Simulation summary

EAM (force field) run on alpha-titanium [P6_3/mmc] finished: volume = 18 Å³/atom [lab value: volume = 17.66 Å³/atom (diffraction)]
PET-OMat-S (machine-learned potential) run on sodium strontium lead bromide (Na2SrPbBr6) [R3] finished: volume = 35 Å³/atom
r2SCAN+D3(BJ) run on vanadium tungsten oxide (VWO5) [P4/n] (remark: doubtful) finished: electron effective mass = 1.32 m_e
r²SCAN run on calcium tungsten phosphide (Ca3W2P6) [I4/mmm] (remark: without LO-TO splitting) finished: highest zone-center phonon = 486 cm-1